Computed values

Calculations on LaYIr2AlGa2 [Cm] (1/1 superlattice) with vdW-DF-cx yield a DOS within ~0.4 eV of E_F of 0.537 states/eV per atom.
Calculations on W6SnPb [Pm-3] (1/1 superlattice) with DFT (PBEsol) (remark: doubtful: two programs disagree under PBEsol) yield a 589 nm extinction coefficient of 3.127.
Calculations on AlSe [Fm-3m] with DFT (PBEsol) yield a B_0 of 70 GPa.
With PET-OMAD-S (machine-learned potential), we obtain for Ga4P2SbAs [Cm] (1/1 superlattice) a B_0 of 65 GPa.
Calculations on Rh2BiSbS2 [P2_1] (2/2 superlattice) with vdW-DF2 (remark: doubtful: it includes the strain energy of another functional's geometry) yield an enthalpy of formation of -0.32 eV/atom.
With rVV10, we obtain for PdTe2 [P-3m1] an elastic tensor component C33 of 65.25 GPa, an elastic tensor component C44 of 17.78 GPa, a ν (Hill average) of 0.327, a v_L (polycrystal) of 3.329 km/s, a transverse elastic wave velocity in the polycrystal of 1.688 km/s and a Θ_D (elastic) of 189.7 K. As measured, it has a Debye temperature of 202 K (trigonal CdI2 type, single crystal, calorimetric, thermal relaxation calorimetry).
Calculations on a nanosheet of PbAt2 (180°-twisted bilayer, At-on-Pb stacking) with HSE06 hybrid DFT yield an IP of 6.25 eV.
Calculations on LuScNi2Al4 [C2/m] (2/2 superlattice) with SevenNet-l3i5 (machine-learned potential) yield a polycrystalline shear modulus in the Voigt-Reuss-Hill approximation of 37.08 GPa, a Young's modulus (Voigt–Reuss–Hill average) of 98.86 GPa, a ν (Hill average) of 0.333, a v_L (polycrystal) of 5.143 km/s, a transverse elastic wave velocity in the polycrystal of 2.572 km/s and a Θ_D (elastic) of 337.5 K.
With HSE06 hybrid DFT, we obtain for CaBi2O4 [C2/m] a photon energy at which the absorption coefficient reaches 10 μm⁻¹ of 4.258 eV, a R at 589 nm of 15.78 %, a refractive index at 589 nm of 2.318, a 589 nm extinction coefficient of 0.000, a refractive index at 193 nm of 2.376 and a 193 nm extinction coefficient of 1.366.
Calculations on AuIn2Sn2Sb [P2/c] (2 + 2 superlattice) with r2SCAN+D3(BJ)-ATM yield a DOS within ~0.4 eV of E_F of 0.404 states/eV per atom.
With r2SCAN+D3(BJ), we obtain for TaSeS [R-3m] (2/2 superlattice) a DOS within ~0.4 eV of E_F of 0.477 states/eV per atom.
With DFT (PBEsol), we obtain for La2ZrTiSi2 [P-4m2] a computed bandgap of 0.00 eV.
With PET-OMat-S (machine-learned potential), we obtain for MgCoNiIn [F-43m] an enthalpy of formation of -0.06 eV/atom.
Calculations on La2Rh2Pd2BiSbAs2 [P4mm] (1 + 1 superlattice) with MACE-MPA-0 (machine-learned potential) yield a B_0 of 97 GPa.
Calculations on Ti4Ni3Pt3 [C2/m] (2/2 superlattice) with r2SCAN meta-GGA yield an average distance between Pt and its 12 nearest neighbours of 2.773 angstrom and an average distance between Ni and its 12 nearest neighbours of 2.679 angstrom.
With DFT (PBEsol), we obtain for TiRhNi4 [F-43m] a B_0 of 232 GPa.
Calculations on MgTaPtAu [P4mm] (1/1 superlattice) with TPSS yield a DOS within ~0.4 eV of E_F of 0.551 states/eV per atom.
With RPA@r2SCAN, we obtain for gamma-MoC [P-6m2] an enthalpy of formation of -0.18 eV/atom. Experiment gives it a formation enthalpy of -8.4 kJ/mol (simple hexagonal, 298 K).
With v2-sregTM, we obtain for HfFe4Zn [F-43m] a magnetization M of 0.99 μB per atom.
Calculations on a sheet of Sb2S2Te with HSE06+D3 yield a computed minimum direct energy gap of 1.638 eV.
With DD-PBE0, we obtain for SnGeSe4 [I-4] (3 + 3 superlattice) a computed bandgap of 2.29 eV.
Calculations on LuCuSi [P63/mmc] with rMS-RPBEl (remark: doubtful: it includes the strain energy of another functional's geometry) yield an enthalpy of formation of -0.61 eV/atom.
With HSE06 hybrid DFT, we obtain for Pd4Au [Immm] (remark: doubtful: it includes the strain energy of another functional's geometry) an enthalpy of formation of -0.04 eV/atom.
With MACE-MPA-0 (machine-learned potential), we obtain for Ni6SiGe [R-3m] (2/2 superlattice) a volume per atom of 11.1 Å³/atom.